Simulation summary

compound, space group, case, functional, result, experiment
ScZrC4, "P6/mmm, no. 191", -, WC, density of states within about 0.2 eV of the Fermi level 0.273 states/eV per atom, -
InCo2Fe, "P4/mmm, no. 123", -, GGA-PBEsol, density of states within about 0.2 eV of the Fermi level 0.547 states/eV per atom; mean Fermi velocity 3.333 10⁵ m/s; spin polarisation near the Fermi level -19.89 %; largest spin moment on one atom 2.836 μB; magnetocrystalline anisotropy (positive for an easy axis) -0.060 meV/atom; magnetocrystalline anisotropy per volume (positive for an easy axis) -0.756 MJ/m³, -
Nb3ScYC4, "Cm, no. 8", (001) in-plane biaxial strain of +2.4%, HSE, "density of states within about 0.2 eV of the Fermi level 0.271 states/eV per atom; energy relative to the unstrained cell 21.14 meV/atom; mean in-plane stress, positive in tension 10.12 GPa", -
Ir2Ti3Ta3, "R32, no. 155", constrained to the Zr3Ti3Ir2 lattice, GGA-PBEsol, density of states within about 0.2 eV of the Fermi level 0.831 states/eV per atom, -
manganese aluminum boride MAB phase, -, (100) in-plane biaxial strain of -2.4%, LDA, density of states within about 0.2 eV of the Fermi level 0.657 states/eV per atom; largest spin moment on one atom 0.000 μB, "unstrained Mn2AlB2 (Cmmm): ordered moment 0.71 μB (for Mn, at 1.6 K, by neutron diffraction)"
Ti2PSb, "P6_3/mmc, no. 194", +2% uniaxial deformation along [11-20], MVS, density of states within about 0.2 eV of the Fermi level 0.351 states/eV per atom, -
Ni3Sb4, C2/m, at 5 GPa, r²SCAN, density of states within about 0.2 eV of the Fermi level 0.451 states/eV per atom, -
Al2Ni4HfSc, "P-6m2, no. 187", -, WC, density of states within about 0.2 eV of the Fermi level 0.726 states/eV per atom, -